wolframite-type NiMoO$_4$, Sb$_{\mathrm{Ni}}$ center, 1 out of 4 by HSE (remark: doubtful) → theoretical largest eigenvalue gap in the neighborhood of the Fermi level 1.359 eV, theoretical energy separation between the highest filled and lowest empty states 0.169 eV, total spin magnetic moment of the cell 5 μ_B, largest local magnetic moment (spin contribution) 1.702 μ_B [measured: undoped NiMoO4 (P2/c): band gap = 1.7 eV (polycrystal, 295 K, optical reflectance edge)]
ScGaN$_2$ (C2/m, No. 12), neutral Va$_{\mathrm{N}}$ center (next to 2 Ga and 4 Sc), 32-atom simulation cell by GGA-PBEsol → theoretical largest eigenvalue gap in the neighborhood of the Fermi level 0.643 eV, theoretical energy separation between the highest filled and lowest empty states 0.000 eV